Simulation summary

We ran PET-OMat-S (machine-learned potential) on RbMgCrCl6 (P312, #149) (remark: without LO-TO splitting) and found that its highest phonon wavenumber at q = 0 (without LO–TO splitting) is 338 1/cm.

We ran r²SCAN on W2B3 (Imm2, #44) (under biaxial strain of -0.5% in the (100) plane) and found that its electronic density of states near the Fermi level (within about 0.2 eV) is 0.247 states/eV per atom, its strain-induced change in total energy is 1.117 meV atom⁻¹ and its mean in-plane stress σ_∥ (positive = tensile) is -3.591 GPa.

When Ba2AlGaSn2H2 (P3m1) (+1.5% uniaxial strain along [0001]) is calculated with HSE06, the calculated minimum direct energy gap is 1.033 eV.

When Hf3ZrSb2As2 (P-3m1) (-1.5% biaxial strain in the (10-10) plane) is calculated with r²SCAN, the atomic volume is 21.5 Å³ per atom.

When VRhCoIr (Pmmm, #47) (under biaxial strain of +0.8% in the (001) plane) is calculated with r²SCAN, the lattice parameter a is 3.635 Å, the lattice constant b is 3.772 Å, the lattice parameter c is 3.741 Å, the ρ is 13.11 g/cm3, the average distance from each atom to its closest neighbor is 2.608 Å and the minimum first-shell coordination distance d_min of Co is 2.608 Å.

When Zr3TiHf2Ge4 (Amm2, #38) is calculated with PET-MAD-S 1.6 (machine-learned potential), the atomic volume is 18.7 Å³ per atom.

We ran MS-PBEl on Au2HPSe4 (P1, #1) and found that its harmonic mean of the directional hole effective masses is 1.154 m₀.

We ran PBEsol on Ga2Al4P3As3 (P3m1, #156) and found that its lowest Γ-point phonon frequency excluding acoustic modes (imaginary reported as negative) is 44.06 1/cm.

We ran PBEsol on Cr3C2 (Cmcm, #63) (uniaxial [010] strain of -1.2%) and found that its atomic volume is 8.6 Å³ per atom. As measured, unstrained Cr3C2 (Pnma) has a volume of 9.02 Å³/atom (diffraction).

We ran PBEsol on Y2AsTe (R-3m, #166) and found that its calculated VBM–CBM gap is 0.00 eV.

When NiRu (Pm-3m, #221) (at the lattice parameters of NiCu) is calculated with revTPSS, the electronic density of states near the Fermi level (within about 0.2 eV) is 0.945 states/eV per atom, the Fermi velocity averaged over the Fermi surface is 4.935 10⁵ m/s and the maximum site-projected spin moment is 0.000 Bohr magnetons.

When PuPd3C (Pm-3m) is calculated with LDA, the atomic volume is 15.0 Å³ per atom.